First-principles data

Task: estimate the r2SCAN result for Ru₄Cu₃Al₃ (space group C2/m, no. 12) (-1.5% biaxial strain in the (001) plane).
Answer: computed band-gap energy 0.0 eV

Task: estimate the PET-MAD-S 1.6 (machine-learned potential) result for W₂MoN₃ (space group P3m1, no. 156) (+1% biaxial strain in the (0001) plane).
Answer: strain energy E_s 1.909 meV per atom and avg. in-plane stress (+ = tension) 2.747 GPa

Task: estimate the PBE result for GeSiCSn (space group P3m1) (+0.8% biaxial strain in the (0001) plane).
Answer: lattice parameter along the a axis 3.797 Å, lattice constant c 12.37 Å, mass density 4.976 g cm⁻³, ⟨d_NN⟩ 2.203 Å, smallest first-neighbour distance of carbon 1.899 Å and longest C bond length in the first coordination shell 2.297 Å

Task: estimate the r2SCAN result for HfCoSi (space group F4̄3m, no. 216) (on the lattice of VCoSi).
Answer: DOS within ~0.2 eV of E_F 0.950 states/eV per atom, mean Fermi velocity ⟨v_F⟩ 2.150 10⁵ m/s, electron spin polarization in an energy window around E_F -44.27 % and maximum site-projected spin moment 0.436 μ_B

Q: What does PBE give for manganese(II) oxide (space group I4̄m2, no. 119) (on the lattice of CoO)?
A: The net spin moment is 0.0 Bohr magnetons per atom.

Q: What does r2SCAN give for Rb₂Co₆O₇ (space group Pnnm, no. 58)?
A: The net spin moment is 0.0 Bohr magnetons per atom.

Q: What does PBEsol give for MnFeCo₆ (space group P4/mmm, no. 123) (at 3 GPa)?
A: The volume per atom is 10 Å3/atom.

Task: estimate the PBE result for ZrNb₂CrN₄ (space group Cm, no. 8).
Answer: average distance from the Cr site to its 6 nearest neighbors 2.147 Å

Q: What does MACE-MPA-0 (machine-learned potential) give for PtFeCoNi (space group Pmm2, no. 25)?
A: The bulk elastic modulus is 194 GPa.

Q: What does PBE give for silver selenide (space group Cmce, no. 64) (remark: doubtful: it relaxed to a cell whose proportions differ from the given one's by over 8%)?
A: The volume per atom is 21 Å3/atom.
Experimentally, Ag2Se (P212121) has a volume of 19.86 Å³/atom (290 K, diffraction).

Q: What does rev-vdW-DF2 give for Ge₂SSe (space group Amm2, no. 38)?
A: The computed direct band gap is 0.778 eV.
In experiments on Ge2SSe (alloy, Pnma), the smallest direct gap is 1.38 eV (polarised absorption and photoreflectance).

Q: What does PET-OMAD-S (machine-learned potential) give for Al₂PAs (space group P4̄m2, no. 115) (remark: without LO-TO splitting)?
A: The highest-frequency Γ mode without LO–TO splitting is 409 cm^-1.